Simulation summary

| formula | space group | theory | result | experiment |
|---|---|---|---|---|
| cubic BiFeO3 (bismuth ferrite) | Pm-3m, #221 | PW91 | near-Fermi-level density of states (DOS, window half-width ≈ 0.2 eV) 0.546 states/eV per atom; spin polarisation near the Fermi level -63.72 %; maximum site-projected spin moment 2.383 Bohr magnetons | BiFeO3 (rhombohedrally distorted perovskite, R3c): ordered moment = 4.11 μB (single crystal, for Fe) |
| rhombohedral intermetallic NbMoGa10 | R-3, #148 | PBEsol | near-Fermi-level density of states (DOS, window half-width ≈ 0.4 eV) 0.249 states/eV per atom | - |